Simulation summary

rock-salt YTe (Fm-3m) by r2SCAN+rVV10 → bulk modulus 69 GPa; vs experimental value: bulk modulus = 67 GPa (powder, high-pressure energy-dispersive XRD)
lithium tin selenide Li2Sn2Se3 (C2/c, No. 15) by r2SCAN → bulk modulus 18 GPa
MgFeSi2O6 (C2/c, No. 15) by r2SCAN+U → bulk modulus 122 GPa
BaAsF (P2_1/m, No. 11) by r2SCAN+rVV10 → bulk modulus 45 GPa
titanium tin oxide TiSn2O4 (Pbam, No. 55), non-spin-polarized by r2SCAN+rVV10 → bulk modulus 68 GPa
lithium iron oxide Li6Fe2O7 (P2_12_12, No. 18) by r2SCAN+U → bulk modulus 71 GPa
cerium ruthenium boride CeRu3B2 (P6/mmm, No. 191) by r2SCAN → bulk modulus 240 GPa
Rb3Ta(O2)4 (I-42m, No. 121) by r2SCAN → bulk modulus 34 GPa
kyawthuite (BiSbO4) by r2SCAN+rVV10 → bulk modulus 111 GPa
scandium molybdenum oxide Sc2MoO6 (P4_2/mnm, No. 136) by r2SCAN → bulk modulus 196 GPa
Y-Cu-In compound Y2Cu2In (P4/mbm, No. 127) by r2SCAN → bulk modulus 77 GPa
Nb-Mo compound NbMo4 (C2/m, No. 12) by r2SCAN → bulk modulus 253 GPa
yttrium copper telluride YCuTe2 (P2/m, No. 10) by r2SCAN+rVV10 → bulk modulus 50 GPa
HfTeS (P3m1, No. 156) by LDA → bulk modulus 32 GPa
strontium zinc iridium oxide Sr4ZnIr3O12 (P-1, No. 2) by r2SCAN → bulk modulus 168 GPa
MgNiCu (Cmcm) by r2SCAN → bulk modulus 100 GPa
yttrium fluoride YF3 (Pm-3m, No. 221) by r2SCAN → bulk modulus 77 GPa
gallium aluminum phosphide GaAl2P3 (Imm2, No. 44) by r2SCAN → bulk modulus 89 GPa
scheelite-type PrAsO4 by r2SCAN → bulk modulus 145 GPa
Hf-Mn compound HfMn2 (P6_3/mmc, No. 194) by r2SCAN → bulk modulus 93 GPa
Al4SiC4 (P6_3mc, No. 186) by r2SCAN → bulk modulus 180 GPa; vs experimental value: bulk modulus = 182 GPa (powder, 295 K, energy-dispersive synchrotron X-ray diffraction to 6 GPa)
filled β-Mn-type Mo3Ni2N by r2SCAN → bulk modulus 295 GPa; vs experimental value: bulk modulus = 330 GPa (powder, X-ray diffraction in a diamond anvil cell)
AgInGeS4 (I-4) by r2SCAN+rVV10 → bulk modulus 39 GPa
titanium vanadium carbide Ti5VC3 (C2/m, No. 12) by r2SCAN → bulk modulus 203 GPa
TiV2O4 (Imma) by r2SCAN+U → bulk modulus 126 GPa
scandium hafnium nitride Sc2HfN3 (I4/mmm, No. 139) by r2SCAN → bulk modulus 238 GPa
Ba3CoN3 (P63/m) by r2SCAN → bulk modulus 35 GPa
iron cobalt gallium boride Fe3Co3Ga2B (P-62m, No. 189) by r2SCAN → bulk modulus 175 GPa
lithium cadmium indium selenide LiCd2InSe4 (Cm, No. 8) by r2SCAN → bulk modulus 41 GPa
copper cadmium vanadium oxide CuCdVO4 (Cmcm, No. 63) by r2SCAN+U+rVV10 → bulk modulus 124 GPa
niobium palladium selenide Nb2Pd3Se8 (Pbam, No. 55) by r2SCAN → bulk modulus 25 GPa
Cs-Ag-Sn compound CsAgSn3 (I4mm, No. 107) by r2SCAN+rVV10 → bulk modulus 40 GPa